DFT results

compound, space group, system, functional, remark, result, lab value
SrC2N2Se2, "C2/c, No. 15", -, PET-OMat-S (machine-learned potential), -, bulk modulus 24 GPa, -
A15 Ti3Ir, Pm-3n, -, r2SCAN meta-GGA, -, energy of formation -0.62 eV/atom, -
ordered Zn0.25Hg0.75Se, "Cm, No. 8", -, PET-OMat-S+D3(BJ) (machine-learned potential), -, transverse speed of sound in a polycrystal 1.376 km/s; elastic Debye temperature 152.6 K, -
Fe2Co3Si, "P-3m1, No. 164", -, HSE06 hybrid DFT, -, computed band gap 0.00 eV, -
Pd2AuAl3, P4/mmm, -, HSE12s, -, volume 14.8 Å³/atom, -
Ru4Al3Ge, "P4/mmm, No. 123", -, PET-OMat-S (machine-learned potential), without LO-TO splitting, top optical phonon 320 cm-1, -
WGe3O8, Immm, -, DFT-LDA, -, density of states within about 0.4 eV of the Fermi level 0.196 states/eV per atom, -
Rh10SnPb, "C2/m, No. 12", -, PET-OMAD-S (machine-learned potential), -, volume 14.6 Å³/atom, -
ScHf3Zr2, "P-62m, No. 189", -, r2SCAN meta-GGA, -, energy of formation -0.01 eV/atom, -
LiHfIrPb, F-43m, -, MS2, -, volume 16.9 Å³/atom, -
Bi2O2Se, "I4/mmm, No. 139", -, WC, without LO-TO splitting, top optical phonon 434 cm-1, -
AsSeBr, "P2_1/m, No. 11", -, HSE06+D3, -, volume 27.1 Å³/atom, -
wurtzite BeO, -, biaxially strained by +0.75% in the (11-20) plane, r2SCAN meta-GGA, -, "energy relative to the unstrained cell 1.014 meV/atom; mean in-plane stress, positive in tension 3.766 GPa", -
Nb2O2I3Br, "P1, No. 1", -, HSE06+D3(BJ), -, shear modulus (Hill average) 25.98 GPa; Young's modulus (Hill average) 62.85 GPa; highest zone-centre vibration of the computed cell 516.9 cm⁻¹; energy of mixing from NbOBr2 and NbOI2 in the C2 structure -0.981 meV/atom; Poisson's ratio (Hill average) 0.210, -
GaTeH, P1, -, r2SCAN+D3(BJ), -, lattice constant a 4.068 Å; lattice constant b 4.068 Å; lattice constant c 10.66 Å; density 4.311 g/cm³; mean distance to the nearest neighbour 1.944 Å; mean distance from Te to its 3 nearest neighbours 2.663 Å, -
wurtzite AlN, P63mc, +1.12% shear strain between [0001] and [11-20], MEAM (force field), -, energy relative to the unstrained cell 0.282 meV/atom; shear stress 0.773 GPa, -
VTiTaO6, P42nm, -, r2SCAN meta-GGA, doubtful, mean electron mass 1.97 m_e, -
Mg2Cd2HgSeTe4, Cm, -, HSE06 hybrid DFT, -, energy of formation -0.73 eV/atom, -
CTe2, "Pa-3, No. 205", -, rev-vdW-DF2, without LO-TO splitting, top optical phonon 1059 cm-1, -
CaNiCuSi2, "I-4m2, No. 119", -, HSE06 hybrid DFT, -, energy of formation -0.47 eV/atom, -
MgGeN2, "P3m1, No. 156", -2% [0001] uniaxial strain, AM05, -, computed band gap 0.28 eV, "MgGeN2 (Pna21): band gap 4.28 eV (film, optical transmittance)"
Zn4TaPN6, Cm, -, HSE06 hybrid DFT, -, computed band gap 3.64 eV, -
Ag2SnSb2, "R-3m, No. 166", -, PET-OMat-S (machine-learned potential), doubtful: it relaxed to a cell whose proportions differ from the given one's by over 8%; without LO-TO splitting, top optical phonon 124 cm-1, -
GaSe, "P6_3/mmc, No. 194", at the lattice parameters of GaS, rVV10, without LO-TO splitting, top optical phonon 318 cm-1, "unstrained GaSe (hexagonal layered (beta), P63/mmc): highest zone-centre phonon 306.4 cm⁻¹ (single crystal, Raman scattering)"
ScAgO2, "P6_3/mmc, No. 194", biaxially strained by +0.5% in the (0001) plane, GGA-PBEsol, -, lowest optical phonon at the zone centre (negative if imaginary) 38.02 cm⁻¹; mean lattice thermal conductivity at 300 K 19.36 W/(m K); lattice thermal conductivity across the c axis at 300 K 15.82 W/(m K); lattice thermal conductivity along the c axis at 300 K 26.45 W/(m K); mean lattice thermal conductivity at 300 K with a single isotope of each element 19.44 W/(m K), -
ordered Sc0.5In0.5N, "P4/nmm, No. 129", -, r2SCAN meta-GGA, -, hole mass (harmonic mean over directions) 0.508 m_e; shear modulus (Hill average) 126.9 GPa; Young's modulus (Hill average) 313.6 GPa; elastic constant C11 385.5 GPa; elastic constant C12 74.63 GPa, -
TiRuNiAl, "F-43m, No. 216", -, RPA@r2SCAN, -, energy of formation -0.66 eV/atom, -
Ba2NCl, "R-3m, No. 166", -, GGA-PBEsol, -, bulk modulus 46 GPa, -
CaHfNb2B8, "Immm, No. 71", -, GGA-PBEsol, -, volume 9.7 Å³/atom, -
Mg4HgSeTe4, Imm2, -, HSE06 hybrid DFT, -, density 4.513 g/cm³; mean distance to the nearest neighbour 2.719 Å; lattice constant a 4.533 Å; lattice constant b 22.64 Å; lattice constant c 6.363 Å; mean distance from Mg to its 4 nearest neighbours 2.766 Å, -
ordered CaS0.5Se0.5, "R-3m, No. 166", biaxially strained by -1.5% in the (0001) plane, GGA-PBEsol, -, volume 23.4 Å³/atom, -
NbFe4Pd, "F-43m, No. 216", -, r2SCAN meta-GGA, -, lattice constant a 6.820 Å; density 8.851 g/cm³; mean distance to the nearest neighbour 2.538 Å, -